## cubic LiVOsSn intermetallic [F-43m], in the LiNbOsSn lattice
LDA results
remark: doubtful: the gap is so narrow that the bands may be crossed or inverted
calculated smallest direct gap: 0.723 eV

## Al2GaP2As [I4mm]
r2SCAN results
lattice constant a: 3.630 Å
lattice constant c: 15.47 Å
density: 4.243 g/cm³
mean distance to the nearest neighbour: 2.534 Å
shortest distance from P to its first shell of neighbours: 2.494 Å
longest distance from P to its first shell of neighbours: 2.572 Å

## orthorhombic V<sub>3</sub>CP [Cmcm]
r2SCAN results
lattice constant a: 3.111 Å
lattice constant b: 9.626 Å
lattice constant c: 7.485 Å
density: 5.801 g/cm³
mean distance to the nearest neighbour: 2.085 Å
shortest distance from V to its first shell of neighbours: 1.970 Å

## Hg5Be2Te7 [R-3m]
BEEF-vdW results
remark: doubtful
density of states within about 0.4 eV of the Fermi level: 0.495 states/eV per atom

## La2CuO4 [Cmce], +3% uniaxial strain along [010]
r2SCAN results
volume: 13.8 Å³/atom
lab value: unstrained La2CuO4 (Cmce): volume 13.63 Å³/atom (diffraction)

## Sr2FeTaO6 [P4/mmm]
PET-OMat-S (machine-learned potential) results
bulk modulus: 152 GPa

## ScHfAu4 [C2/m], +3% shear strain between [001] and [010]
AM05 results
density of states within about 0.2 eV of the Fermi level: 0.227 states/eV per atom

## tetragonal TaTiMoPd intermetallic [P4mm]
PBEsol results
density of states within about 0.2 eV of the Fermi level: 0.778 states/eV per atom
mean Fermi velocity: 3.506 10⁵ m/s

## tetragonal molybdenum digermanide
PET-OMAD-S (machine-learned potential) results
formation energy: -0.24 eV/atom

## monoclinic Tl<sub>4</sub>SSe [C2/m]
r2SCAN+rVV10 results
formation energy: -0.42 eV/atom

## tetragonal Ta<sub>2</sub>Nb<sub>5</sub> intermetallic [I4/mmm]
PBEsol results
density of states within about 0.2 eV of the Fermi level: 1.439 states/eV per atom

## Y2W [I4/mmm]
r2SCAN results
remark: without LO-TO splitting
highest zone-center phonon frequency: 179 cm-1